Simulation summary

* rock-salt NaBr in Fm-3m, cubic, under an applied pressure of 2 GPa: rSCAN theoretical smallest direct gap 5.184 eV [expt.: NaBr (Fm-3m) at ambient pressure: band gap = 7.1 eV]
* ceria (CeO2), ε_biax = +1% in the (001) plane: SevenNet-0 (machine-learned potential) strain energy 2.815 meV per atom, average in-plane normal stress (+ tensile, − compressive) 3.314 GPa
* rock-salt NbC in Fm-3m: PBEsol compression modulus 322 GPa [expt.: bulk modulus = 307 GPa (initial value from lattice parameter compression, shock-based marker pressure scale, high-pressure X-ray diffraction)]
* Y2B (yttrium boride) in R-3m, rhombohedral: PBE density of states N(E) averaged over approximately EF ± 0.2 eV 1.903 states/eV per atom, Fermi-surface average of vF 1.626 10⁵ m/s
* TaHfC2 (tantalum hafnium carbide) in P-3m1, trigonal: LDA volume per atom 11.9 Å³/atom
* Ta in Im-3m, cubic: PBEsol density of states N(E) averaged over approximately EF ± 0.4 eV 1.274 states/eV per atom, polycrystalline shear modulus in the Voigt-Reuss-Hill approximation 68.35 GPa, Young's modulus (Voigt–Reuss–Hill average) 184.9 GPa, C11 287.2 GPa, C12 170.1 GPa, C44 75.78 GPa [expt.: shear modulus = 69.2 GPa (bcc, polycrystal, 298 K), Young's modulus = 189 GPa (bcc), C11 = 267 GPa (single crystal, 300 K), C12 = 157.4 GPa (single crystal, 298 K), C44 = 82.6 GPa (cubic, single crystal, 298 K)]
* D022-Ga3Ti: PBE density of states N(E) averaged over approximately EF ± 0.2 eV 0.377 states/eV per atom, Fermi-surface average of vF 5.371 10⁵ m/s
* V in Im-3m, cubic, uniaxial strain ∥ [001]: +1.5%: PBEsol density of states N(E) averaged over approximately EF ± 0.2 eV 1.716 states/eV per atom, Fermi-surface average of vF 4.064 10⁵ m/s, direction-averaged Drude plasma frequency 8.366 eV, free-carrier plasma energy in the ab plane 8.404 eV, Drude plasma frequency for light polarized along c 8.289 eV, direction-averaged resistivity scaling figure of merit (ρ0λ) 3.396 10⁻¹⁶ Ω m² [expt.: unstrained V (Im-3m): plasma energy = 4.9 eV (295 K, Drude fit), plasma energy = 5.29 eV (from infrared Drude fit, optical), plasma energy = 5.2 eV]
* hcp Cd, under an applied pressure of 4 GPa: PBEsol (remark: doubtful: the cell's symmetry or starting geometry may have kept it from a lower structure) volume per atom 19.6 Å³/atom [expt.: Cd (P63/mmc) at ambient pressure: volume = 21.59 Å³/atom (diffraction)]
* C15 Au2Na: LDA E_f -0.34 eV atom⁻¹
* CuAu-ordered GaInP2 in P-4m2, tetragonal: LAK volume per atom 23.7 Å³/atom
* TiCd in P4/nmm, +3% biaxial strain in the (001) plane: PET-MAD-S 1.6 (machine-learned potential) strain energy 8.599 meV per atom, average in-plane normal stress (+ tensile, − compressive) 2.290 GPa
* Al2GaP2As in I-4m2, tetragonal: PBE hole effective mass mh* harmonically averaged over directions 0.253 m0, polycrystalline shear modulus in the Voigt-Reuss-Hill approximation 44.87 GPa, Young's modulus (Voigt–Reuss–Hill average) 112.5 GPa, C11 144.5 GPa, C12 28.72 GPa
* rhombohedral NaN3, ε_biax = +0.8% in the (0001) plane: HSE06@PBE theoretical smallest direct gap 5.798 eV
* B2 RhAl in Pm-3m: r²SCAN electron-phonon coupling strength λ 0.116, average distance an electron travels between collisions at 300 K 59.87 nm
* hcp La in P63/mmc, hexagonal: revTPSS (remark: doubtful) Fermi-surface average of vF 2.935 10⁵ m/s